Calculated properties

NaIF4 (I4/mcm) / DFT (r2SCAN) (remark: without LO-TO splitting) / ω_max(Γ) 501 cm⁻¹
CsAlP2O7 (P21/c) / hybrid DFT (HSE06) / theoretical Eg^dir 7.55 eV
CaPdHg2In2 (Pmma) / DFT (r2SCAN) / volumetric mass density 9.34 g cm⁻³ / ΔE vs. competing phases 94 meV/atom / crystal binding energy relative to isolated atoms 2.41 eV per atom / density of states at the Fermi level 0.34 per eV per atom
Na4HgTlSb (R3m) / DFT (r2SCAN) / mean atomic volume 27.9 Å³ per atom
SrYbIn4 (P-6m2) / DFT (r2SCAN) / magnetic moment 0.00 μB/atom
defect chalcopyrite CdGa2S4 (I-4) / r2SCAN, averaged at 300 K / ⟨mh*⟩ 1.33 mₑ; vs experimental value: hole mass = 0.59 m_e (single crystal, 10 K, analysis of measured exciton spectra)
LiMgPdAl (P4/nmm) / DFT (r2SCAN) / intrinsic resistivity at 300 K 7.2 μΩ cm
Ca3MgSi2 (P21/m), temperature: 300 / Boltzmann equation in PET-MAD (on a structure that the potential relaxed and DFT didn't) / phonon MFP at 50% of cumulative κL at 300 K from the Boltzmann transport equation with an MLIP 18.4 nm